DFT results

At the SevenNet-l3i5+D3(BJ) (machine-learned potential) level, NaBaCeSbO6 [F-43m] (-0.5% uniaxial strain along [111]) shows an average volume per atom of 15.0 Å3/atom.
According to r²SCAN+D3(BJ), zinc-blende ZnS [F-43m] (+3% biaxial strain in the (001) plane) has an average volume per atom of 19.5 Å3/atom. In the lab, unstrained ZnS (F-43m) shows a volume of 20.51 Å³/atom (diffraction).
According to SCAN, ordered ZnSe0.25S0.75 [P-43m, cubic] has an average volume per atom of 20.1 Å3/atom.
At the PBE+D3 level, K4CdP2 [R-3m] shows an average volume per atom of 35.7 Å3/atom.
At the PET-OMat-S (machine-learned potential) level, ScIn2GaN4 [Cmmm, orthorhombic] shows an average volume per atom of 12.0 Å3/atom.
At the r²SCAN level, Ta3V3B8 [Cm] (-3.6% biaxial strain in the (001) plane) shows an average volume per atom of 9.0 Å3/atom.
At the PET-OMat-S (machine-learned potential) level, MnP-type NiSi (+1.6% biaxial strain in the (001) plane) (remark: doubtful: it relaxed to a cell whose proportions differ from the given one's by over 8%) shows an average volume per atom of 12.3 Å3/atom. In experiments on unstrained NiSi (Pnma), the volume is 12.15 Å³/atom (diffraction).
According to GGA-PBE, HfTaC2 [P4/mmm, tetragonal] (at 5 GPa) has an average volume per atom of 11.6 Å3/atom.
According to PET-OMat-S (machine-learned potential), In3Ga4P7 [R3m, rhombohedral] (-1.5% biaxial strain in the (0001) plane) has an average volume per atom of 22.7 Å3/atom.
According to PET-OMat-S (machine-learned potential), Si3C [R3m, rhombohedral] (at 10 GPa) has an average volume per atom of 13.5 Å3/atom.
According to PBE+D3(BJ), TiMoS3Se [P3m1, trigonal] has an average volume per atom of 18.4 Å3/atom.
According to PBE+SOC, rock salt NaF has an average volume per atom of 13.1 Å3/atom. As measured, NaF (Fm-3m) has a volume of 12.49 Å³/atom (341 K, diffraction).